{"compound": "NaNbO₃", "space_group": "Pm-3m", "method": "WC", "remark": "doubtful: it includes the strain energy of another functional's geometry", "total-energy difference E − E_R3c [meV atom⁻¹]": 24.17}
{"compound": "VMo₄", "space_group": "Fmmm", "system": "-4.5% uniaxial strain along [100]", "method": "vdW-DF-cx", "density of electronic states g(E) within roughly 0.2 eV on either side of the Fermi level [states/eV per atom]": 0.601}
{"compound": "KNaNiF4", "space_group": "I4mm", "system": "-1% uniaxial strain along [110]", "method": "PBEsol", "a [Å]": 3.952, "c lattice constant [Å]": 12.36, "density [g/cc]": 3.385, "mean nearest-neighbor separation [Å]": 2.106, "minimum first-shell coordination distance d_min of Na [Å]": 2.397, "first-shell Na bond distance (max.) [Å]": 2.823}
{"compound": "ZnTe", "method": "rSCAN", "calculated bandgap [eV]": 1.8, "expt.": "band gap = 2.3 eV (300 K)"}
{"compound": "Hf₂ZrSe₄Te₂", "space_group": "C2/m", "system": "+3.6% biaxial strain in the (100) plane, other dimensions held", "method": "PBE+D3(BJ)", "E_strained − E_unstrained [meV atom⁻¹]": 16.19, "half-trace of the in-plane stress tensor (compression negative) [GPa]": 2.648}
{"compound": "InGe", "space_group": "F-43m", "method": "MACE-MPA-0 (machine-learned potential)", "bulk modulus B_0 [GPa]": 31}
{"compound": "Pb2SnTiO6", "space_group": "Amm2", "system": "-1% biaxial strain in the (001) plane", "method": "PBEsol", "calculated E_g^dir [eV]": 2.172}
{"compound": "W₆Ir₅Pt", "space_group": "Pmm2", "system": "at 5 GPa", "method": "PET-OMat-S (machine-learned potential)", "cell volume per atom [Å^3/atom]": 15}
{"compound": "MgGeN₂", "space_group": "P3m1", "method": "WC", "remark": "doubtful: the gap is so narrow that the bands may be crossed or inverted", "calculated bandgap [eV]": 0.1, "expt.": "MgGeN2 (Pna21): band gap = 4.28 eV (film, optical transmittance)"}
{"compound": "ordered Mg₀.₂₅Cd₀.₅Zn₀.₂₅S", "space_group": "P3m1", "system": "-1.2% uniaxial strain along [11-20]", "method": "PBEsol", "static k value": 9}
{"compound": "SrPbTi₂O₆", "space_group": "P4/mmm", "method": "PET-MAD-S 1.6 (machine-learned potential)", "cell volume per atom [Å^3/atom]": 12}
{"compound": "Mg₃Sb₂", "space_group": "P-3m1", "method": "GW (G₀W₀@PBE)", "remark": "doubtful: the k-points may have missed a band edge, or a crossing of bands", "calculated bandgap [eV]": 0.5, "expt.": "band gap = 0.82 eV (hexagonal)"}
{"compound": "CdCl2", "system": "sheet, +3% uniaxial strain in its plane, at right angles to a shortest lattice vector", "method": "PBEsol", "ionization potential (IP) [eV]": 7.9}
{"compound": "Ga₃As₂Sb", "space_group": "Imm2", "method": "revPBE+D3(BJ)", "lowest Γ-point phonon frequency excluding acoustic modes (imaginary reported as negative) [cm⁻¹]": 56.97}
{"compound": "ordered Sn₀.₂₅Ge₀.₇₅", "space_group": "P-6m2", "method": "r²SCAN", "cell volume per atom [Å^3/atom]": 26}
{"compound": "Hg₃SeTe₂", "space_group": "P3m1", "method": "PET-OMAD-S (machine-learned potential)", "bulk modulus B_0 [GPa]": 43}